rock-salt ZrB, no spin
functional: r2SCAN
cell volume per atom: 15 Å³ per atom

Zr10Hg3Sb3 (space group #189)
functional: r2SCAN
cell volume per atom: 22 Å³ per atom

AgSbTe (space group Pnma)
functional: r2SCAN
cell volume per atom: 33 Å³ per atom

CaPtGe (space group Pnma)
functional: r2SCAN
cell volume per atom: 20 Å³ per atom
expt.: volume 19.59 Å³/atom (diffraction)

PtCu6 (space group #166)
functional: r2SCAN
cell volume per atom: 12 Å³ per atom

NdCo4Ga (space group #191)
functional: r2SCAN
cell volume per atom: 15 Å³ per atom

B20 TcSi
functional: r2SCAN
cell volume per atom: 13 Å³ per atom

La2Te (space group #166)
functional: r²SCAN+rVV10
cell volume per atom: 38 Å³ per atom

YZr3Ir2 (space group #26)
functional: r2SCAN
cell volume per atom: 21 Å³ per atom

Ag4ZnGa (space group #62)
functional: r2SCAN
cell volume per atom: 16 Å³ per atom

LaCu3Ni4O12 (space group Im-3)
functional: r2SCAN
cell volume per atom: 9 Å³ per atom

Y3MnAu5 (space group R-3)
functional: r2SCAN
cell volume per atom: 21 Å³ per atom
expt.: volume 20.97 Å³/atom (293 K, diffraction)

La3AlGe (space group #69)
functional: r2SCAN
cell volume per atom: 29 Å³ per atom

MnGe7As8Te20 (space group #1)
functional: r²SCAN+rVV10
cell volume per atom: 27 Å³ per atom

RhPd3Si8 (space group Pm-3m)
functional: r2SCAN
cell volume per atom: 16 Å³ per atom

chalcopyrite ZnSnAs2
functional: r2SCAN
cell volume per atom: 25 Å³ per atom
expt.: volume 25.04 Å³/atom (diffraction)